| compound | symmetry | system | method | volume [A^3/atom] | experimental value |
|---|---|---|---|---|---|
| S8 Se2 Sn4 Ti1 | No. 12 | - | r2SCAN+D3(BJ) | 23.0 | - |
| Rh1 Sn2 | No. 140 | - | r2SCAN | 19.8 | volume 19.25 Å³/atom (diffraction) |
| Ba4 Cl1 Sb1 Te2 | No. 139 | - | r2SCAN | 42.5 | - |
| ZrRuCo4 | F-43m | +2% biaxial strain in the (001) plane | SevenNet-0 (machine-learned potential) | 13.0 | - |